{"formula": "orthorhombic Nb3V intermetallic", "sg": "Pmma, no. 51", "case": "(100) surface plane, 4.8 Å film", "xc": "PET-OMat-S (machine-learned potential)", "surface energy per unit area [J m⁻²]": 2.10}
{"formula": "hexagonal Si3As3N", "sg": "P63/m, no. 176", "case": "(0001) surface plane, 3.8 Å film", "xc": "r²SCAN", "VBM depth below vacuum [eV]": 6.02}
{"formula": "orthorhombic NiGe", "sg": "Pnma", "case": "(100) surface, 10.6 Å film", "xc": "RPBE", "density of electronic states g(E) within roughly 0.2 eV on either side of the Fermi level [states/eV per atom]": 0.468}
{"formula": "cubic calcium osmium hydride Ca2OsH6", "sg": "Fm-3m, no. 225", "xc": "PBE", "effective mass of electrons [m_e]": 0.73}
{"formula": "orthorhombic cobalt nickel silicide CoNiSi4", "sg": "Pmmn, no. 59", "case": "(100) surface plane, 7.6 Å film", "xc": "PBE", "density of electronic states g(E) within roughly 0.2 eV on either side of the Fermi level [states/eV per atom]": 0.421}
{"formula": "SiO2", "case": "(001) film, about 8 Å thick, with Hf for the outermost Si", "xc": "PBEsol", "electron affinity χ [eV]": 1.55}
{"formula": "tetragonal FePtPd2Ni4 intermetallic", "sg": "P4mm, no. 99", "case": "neutral vacancy on the Ni sublattice (VNi) (next to 4 Ni, 4 Pd and 4 Pt), 32-atom cell", "xc": "r²SCAN", "mean radial displacement of the defect's first coordination shell (positive outward) [Å]": 0.002, "greatest distance moved by any host atom [Å]": 0.048}
{"formula": "wurtzite gallium phosphide", "xc": "MS2", "calculated band gap [eV]": 1.76, "experimental value": "GaP (P63mc): band gap = 2.19 eV (nanostructure, film, 10 K, photoluminescence excitation)"}
{"formula": "Li2PdH4", "sg": "I4/mmm", "xc": "LDA", "heat of formation [eV per atom]": -0.43}
{"formula": "tetragonal niobium digermanide", "sg": "I4/mmm, no. 139", "case": "(001) surface plane, 8.5 Å film", "xc": "r²SCAN", "density of electronic states g(E) within roughly 0.2 eV on either side of the Fermi level [states/eV per atom]": 0.356}
{"formula": "trigonal tantalum tin selenide TaSnSe4", "sg": "P-3m1, no. 164", "case": "neutral vacancy on the Se sublattice (VSe) (next to 3 Ta), 24-atom cell, from the pure elements", "xc": "SevenNet-0 (machine-learned potential)", "remark": "doubtful: it includes the strain energy of another functional's geometry", "formation energy [eV]": 1.89}
{"formula": "rhombohedral WSTe", "sg": "R3m, no. 160", "xc": "HSE06@PBE", "calculated Eg^dir [eV]": 1.950}
{"formula": "trigonal zirconium tungsten carbide ZrWC", "sg": "P3m1, no. 156", "case": "neutral vacancy on the W sublattice (VW), 27-atom cell, from the pure elements", "xc": "r²SCAN", "formation energy [eV]": 3.75}
{"formula": "trigonal gallium aluminum nitride GaAlN2", "sg": "P3m1, no. 156", "case": "(11-20) surface plane, 6.3 Å film", "xc": "LDA", "electron affinity χ [eV]": 4.04}
{"formula": "orthorhombic WMo intermetallic", "sg": "Pmm2, no. 25", "case": "(010) surface plane, 11.1 Å film", "xc": "PET-OMAD-S (machine-learned potential)", "surface energy per unit area [J m⁻²]": 3.26}
{"formula": "orthorhombic scandium indium nitride Sc5InN6", "sg": "Cmmm, no. 65", "case": "Ti incorporated on the Sc sublattice (TiSc) (site 1 of 3), 1 in 10", "xc": "PET-OMat-S (machine-learned potential)", "substitution energy [eV]": 0.58}
{"formula": "rhombohedral GeSe", "sg": "R3m", "case": "sheet, 3 layers", "xc": "PBEsol", "remark": "doubtful", "E_vac − EF [eV]": 5.08, "experimental value": "GeSe (Pnma): work function = 5.27 eV (photoemission)"}
{"formula": "tetragonal strontium calcium titanium oxide SrCaTi2O6", "sg": "I-42m, no. 121", "case": "(100) surface plane, 10.8 Å film", "xc": "PBEsol", "surface energy per unit area [J m⁻²]": 1.01}
{"formula": "cubic Au4Al5Ga3 intermetallic", "sg": "P-43m, no. 215", "xc": "MACE-MPA-0 (machine-learned potential)", "polycrystalline transverse sound velocity [km/s]": 1.927, "Debye temperature from elastic constants [K]": 242.1}
{"formula": "tetragonal In2PAs", "sg": "I-42d, no. 122", "case": "(110) surface plane, 17.2 Å film", "xc": "PBE", "mean nearest-neighbor separation [Å]": 2.594, "extent of the slab's atomic coordinates along the surface normal [Å]": 15.59, "shortest interatomic distance [Å]": 2.542}
{"formula": "cadmium metastannate", "case": "(0001)-oriented film, about 15 Å thick (on the ordered crystal's own axes), with Sr for the outermost Cd", "xc": "LDA", "calculated Eg^dir [eV]": 1.706}
{"formula": "maslovite (PtBiTe)", "xc": "PBE", "volume per atom [Å³/atom]": 25.8}
{"formula": "CaF2-type platinum dialuminide", "xc": "RPBE", "density of electronic states g(E) within roughly 0.2 eV on either side of the Fermi level [states/eV per atom]": 0.392, "mean Fermi speed [10⁵ m/s]": 9.946}
{"formula": "trigonal niobium molybdenum chromium nitride Nb3MoCrN5", "sg": "P3m1, no. 156", "case": "S incorporated on the N sublattice (SN) (site 3 of 5), 20% S", "xc": "PBEsol", "density of electronic states g(E) within roughly 0.4 eV on either side of the Fermi level [states/eV per atom]": 0.563}